First-principles data

infinite-layer SrCuO$_2$ in P4/mmm, no. 123, +1.6% biaxial strain in the (001) plane, other dimensions held | PET-OMAD-S (machine-learned potential) (remark: without LO-TO splitting) | highest phonon wavenumber at q = 0 (without LO–TO splitting) 449 1/cm [experimental value: unstrained SrCuO2 (Cmcm): highest zone-centre phonon = 580 cm⁻¹ (single crystal, polarized far-infrared reflectivity fit)]
ordered Ba$_{0.75}$Sr$_{0.25}$ in Cmmm, no. 65 | PBEsol (remark: without LO-TO splitting) | highest phonon wavenumber at q = 0 (without LO–TO splitting) 86 1/cm
CaScLi2Ga2 in P-3m1 | PET-OMat-S (machine-learned potential) (remark: without LO-TO splitting) | highest phonon wavenumber at q = 0 (without LO–TO splitting) 384 1/cm
In$_3$AlN$_3$As in Cm, no. 8 | MACE-MPA-0 (machine-learned potential) (remark: without LO-TO splitting) | highest phonon wavenumber at q = 0 (without LO–TO splitting) 591 1/cm
L12 CrPt$_3$ | r²SCAN (remark: without LO-TO splitting) | highest phonon wavenumber at q = 0 (without LO–TO splitting) 210 1/cm
MoAg$_8$ in I4/mmm, no. 139 | PBEsol (remark: without LO-TO splitting) | highest phonon wavenumber at q = 0 (without LO–TO splitting) 174 1/cm
Ga$_5$Sb$_3$Te$_3$ in Pmm2, no. 25 | PBEsol (remark: without LO-TO splitting) | highest phonon wavenumber at q = 0 (without LO–TO splitting) 225 1/cm
La$_3$LuLi$_4$O$_4$ in I4mm, no. 107 | PBEsol (remark: without LO-TO splitting) | highest phonon wavenumber at q = 0 (without LO–TO splitting) 527 1/cm
SrCd$_2$Bi$_2$ in C2/m, no. 12, on the lattice of SrZn2Bi2 | HSE06 (remark: without LO-TO splitting) | highest phonon wavenumber at q = 0 (without LO–TO splitting) 136 1/cm
LaPtIn$_3$ in I4mm, no. 107, +2% biaxial strain in the (001) plane | HSE06 (remark: without LO-TO splitting) | highest phonon wavenumber at q = 0 (without LO–TO splitting) 192 1/cm
Al₃Cu₃NbTa in P4mm, no. 99 | PBEsol (remark: without LO-TO splitting) | highest phonon wavenumber at q = 0 (without LO–TO splitting) 347 1/cm
ordered Ba$_{0.25}$Sr$_{0.5}$Ca$_{0.25}$Se in P2/m, no. 10, -2% uniaxial strain along [100] | PBEsol (remark: without LO-TO splitting) | highest phonon wavenumber at q = 0 (without LO–TO splitting) 188 1/cm
AgZnAlS3 in Cm | r²SCAN (remark: without LO-TO splitting) | highest phonon wavenumber at q = 0 (without LO–TO splitting) 479 1/cm
CdIr$_2$Sn$_2$ in P$\bar{3}$m1, no. 164, +3% biaxial strain in the (0001) plane | r²SCAN (remark: without LO-TO splitting) | highest phonon wavenumber at q = 0 (without LO–TO splitting) 206 1/cm
HfScZn$_2$ in Fm$\bar{3}$m, no. 225, on the lattice of HfTiZn2 | HSE06 (remark: without LO-TO splitting) | highest phonon wavenumber at q = 0 (without LO–TO splitting) 264 1/cm
Zr$_4$PdAg in Cmmm, no. 65 | PBEsol (remark: without LO-TO splitting) | highest phonon wavenumber at q = 0 (without LO–TO splitting) 218 1/cm
InNbF6 in Fm-3m | r²SCAN (remark: without LO-TO splitting) | highest phonon wavenumber at q = 0 (without LO–TO splitting) 667 1/cm
ZrAgAl in P$\bar{6}$m2, no. 187, -1.5% uniaxial strain along [0001] | SOGGA (remark: without LO-TO splitting) | highest phonon wavenumber at q = 0 (without LO–TO splitting) 314 1/cm
YAgO$_2$ in P6$_3$/mmc, no. 194, at 8 GPa | r²SCAN (remark: without LO-TO splitting) | highest phonon wavenumber at q = 0 (without LO–TO splitting) 702 1/cm
Mg3GaO in Pm-3m | SevenNet-l3i5 (machine-learned potential) (remark: without LO-TO splitting) | highest phonon wavenumber at q = 0 (without LO–TO splitting) 462 1/cm
ZnGa$_4$P$_4$S in R3m, no. 160, +1% biaxial strain in the (11-20) plane | PBEsol (remark: without LO-TO splitting) | highest phonon wavenumber at q = 0 (without LO–TO splitting) 371 1/cm
ordered ZnS$_{0.2}$Te$_{0.8}$ in I$\bar{4}$, no. 82 | PET-MAD-S 1.6 (machine-learned potential) (remark: without LO-TO splitting) | highest phonon wavenumber at q = 0 (without LO–TO splitting) 280 1/cm
α-PbO in P4/nmm, +3% biaxial strain in the (110) plane | LDA (remark: without LO-TO splitting) | highest phonon wavenumber at q = 0 (without LO–TO splitting) 421 1/cm
K$_6$AgAuO$_2$ in P$\bar{6}$m2, no. 187 | AM05 (remark: without LO-TO splitting) | highest phonon wavenumber at q = 0 (without LO–TO splitting) 377 1/cm
InB3Sb2As2 in R3m | PBEsol (remark: without LO-TO splitting) | highest phonon wavenumber at q = 0 (without LO–TO splitting) 621 1/cm
RbLaO$_2$ in R3m, no. 160 | PET-MAD-S 1.6 (machine-learned potential) (remark: without LO-TO splitting) | highest phonon wavenumber at q = 0 (without LO–TO splitting) 416 1/cm
VTiCN in R$\bar{3}$m, no. 166 | PBEsol (remark: without LO-TO splitting) | highest phonon wavenumber at q = 0 (without LO–TO splitting) 710 1/cm
Zr$_6$CoIn$_2$ in P$\bar{6}$2m, no. 189 | HSE06 (remark: without LO-TO splitting) | highest phonon wavenumber at q = 0 (without LO–TO splitting) 208 1/cm
HfCo5 in Cmmm | r²SCAN (remark: without LO-TO splitting) | highest phonon wavenumber at q = 0 (without LO–TO splitting) 277 1/cm
Mn3Si in Pm-3n, on the lattice of Mo3Si | PET-OMat-S (machine-learned potential) (remark: without LO-TO splitting) | highest phonon wavenumber at q = 0 (without LO–TO splitting) 184 1/cm
ZnIn$_2$GeO$_6$ in P$\bar{3}$m1, no. 164, on the lattice of ZnGa2GeO6 | BEEF-vdW (remark: without LO-TO splitting) | highest phonon wavenumber at q = 0 (without LO–TO splitting) 683 1/cm
SrAg$_2$PbCl$_6$ in R$\bar{3}$, no. 148, -0.75% uniaxial strain along [1-100] | r²SCAN (remark: without LO-TO splitting) | highest phonon wavenumber at q = 0 (without LO–TO splitting) 228 1/cm